Simulation summary

We ran DFT (PBEsol) on trigonal VSiC2 in P3m1 and found that its DOS within ~0.4 eV of EF is 0.441 states/eV per atom.
We ran MACE-MPA-0 (machine-learned potential) on tetragonal FeLaSi in P4/nmm and found that its volume is 19.5 A^3/atom.
We ran DFT (PBEsol) on a neutral vacant Se site (Va_{Se}) in tetragonal Mg3S2Se in I-4m2 (30-atom cell, from the pure elements) and found that its formation energy E_f is 3.79 eV.
We ran DFT (LDA) on a neutral vacant Sn site (Va_{Sn}) (site 2 of 2) in orthorhombic Sn2Cu3Au3 in Amm2 (32-atom cell, from the pure elements) (remark: doubtful) and found that its formation energy E_f is 1.16 eV.
When a sheet of TaNbMo2Se8 is calculated with PET-OMat-S (machine-learned potential), the E_mix (reference: NbMoSe4 and TaMoSe4 sheets of the same type) is -0.671 meV/atom.
When Ti incorporated on the Ge sublattice (Ti_{Ge}) in scheelite ZrGeO4 (1 in 4) is calculated with DFT (PBEsol), the calculated largest energy gap near the Fermi level is 3.416 eV and the calculated HOMO-LUMO energy gap ΔEHL is 3.416 eV.
When monoclinic Al4CuRu in P2_1/m is calculated with DFT (PBE), the DOS within ~0.4 eV of EF is 0.409 states/eV per atom.
When orthorhombic NiPdSi2(100) surface in Pmn2_1 (5.1 Å film) is calculated with PET-OMat-S (machine-learned potential), the surface energy γ is 1.29 J m-2.
When orthorhombic Ta4ZrC5(010) surface in Immm (6.8 Å film) is calculated with DFT (PBE), the surface energy γ is 1.53 J m-2.
When rhombohedral Ca3As2O8 in R-3m is calculated with PBE+D3(BJ), the volume is 12.8 A^3/atom.
We ran DFT (LDA) on the (11-20) surface of TiAl in P-6m2 (8.5 Å film) (remark: doubtful: it includes the strain energy of another functional's geometry) and found that its surface energy γ is 1.75 J m-2.
We ran DFT (PBE) on monoclinic Rh2CoFeSc2 in C2/m and found that its volume is 15.3 A^3/atom.
When B31 NiSi(001) surface (8.3 Å film) is calculated with revPBE, the DOS within ~0.2 eV of EF is 0.478 states/eV per atom.
We ran DFT (PBEsol) on orthorhombic CoFe6Mn in Amm2 and found that its lattice constant a is 3.943 Å, its b is 7.893 Å and its lattice constant c is 5.568 Å.
When the (100) surface of Pb2SSe in P4/nmm (6.4 Å film) is calculated with HSE06@PBE, the EA is 3.78 eV.
We ran DFT (PBEsol) on orthorhombic AlGa2In2Sb5 in C222_1 and found that its formation energy from the elements is -0.08 eV/atom.
When α-AlLiO2 in R-3m is calculated with DFT (PBEsol), the volume is 8.0 A^3/atom. When AlLiO2 (P41212) is measured, the volume is 10.52 Å³/atom (diffraction).
When monoclinic Ga3AlNb2Sc2Sb4 in Cm is calculated with DFT (PBEsol), the DOS within ~0.4 eV of EF is 0.445 states/eV per atom and the E_mix (ref. ScNbGa2Sb2 and ScNbAl2Sb2, both Amm2) is 17.73 meV/atom.
When cubic AlSb(110) surface (6.6 Å film) is calculated with MS2 (remark: doubtful: it includes the strain energy of another functional's geometry), the surface energy γ is 0.72 J m-2.
When a sheet of CrI3 is calculated with revPBE, the EA is 4.43 eV.
We ran DFT (PBEsol) on Au in Im-3m and found that its average vF is 14.03 10⁵ m/s.
When the (11-20) surface of GaAlN2 in P3m1 (4.7 Å film) is calculated with PET-OMat-S (machine-learned potential), the surface energy γ is 2.02 J m-2.
When neutral antisite Ni on the Sb sublattice (Ni_{Sb}) in half-Heusler NiYSb (24-atom cell) is calculated with DFT (r2SCAN), the mean radial shift ⟨Δr⟩ of the defect's first neighbours (negative if inward) is 0.036 Å and the maximum atomic displacement in the host lattice is 0.056 Å.
When fluorite-type CoSi2 is calculated with DFT (LDA), the formation energy from the elements is -0.61 eV/atom. As measured, CoSi2 (Fm-3m) has a formation enthalpy of -24.6 kcal/mol (298 K).